Simulation summary

In experiments on Ba2WO5 (Pnma), the band gap is 3.9 eV (powder, UV-vis diffuse reflectance). We ran HSE on Ba2WO5 (Pnma, No. 62) and found that its computed smallest valence-to-conduction band separation at the same k-point is 4.32 eV and its computed band gap in the presence of spin-orbit coupling is 4.25 eV.